Computed values

Q: What does r2SCAN+rVV10 give for CsPd$_3$Tl$_2$ (space group P$\bar{3}$m1, trigonal)?
A: The mean atomic volume is 26.4 Å³ per atom.

Task: estimate the r²SCAN result for inverse perovskite lithium barium hydride.
Answer: mean atomic volume 12.8 Å³ per atom

Task: estimate the r²SCAN result for BaCa$_3$Hf$_2$O$_7$(O$_2$) (space group Pmc2$_1$, orthorhombic).
Answer: mean atomic volume 14.2 Å³ per atom

Task: estimate the r²SCAN result for MgHg2 (space group Pnma).
Answer: mean atomic volume 21.9 Å³ per atom
As measured, MgHg2 (I4/mmm) has a volume of 21.60 Å³/atom (diffraction).

Q: What does r2SCAN+rVV10 give for CsIn3Br4 (space group Pmmn)?
A: The mean atomic volume is 34.8 Å³ per atom.

Task: estimate the r2SCAN+rVV10 result for double perovskite Cs$_2$BiCuBr$_6$.
Answer: mean atomic volume 32.9 Å³ per atom

Q: What does r²SCAN give for BaSi4O9 (space group P-6c2)?
A: The mean atomic volume is 12.3 Å³ per atom.

Task: estimate the r²SCAN result for Th2Ru2Pb (space group P4/mbm).
Answer: mean atomic volume 22.8 Å³ per atom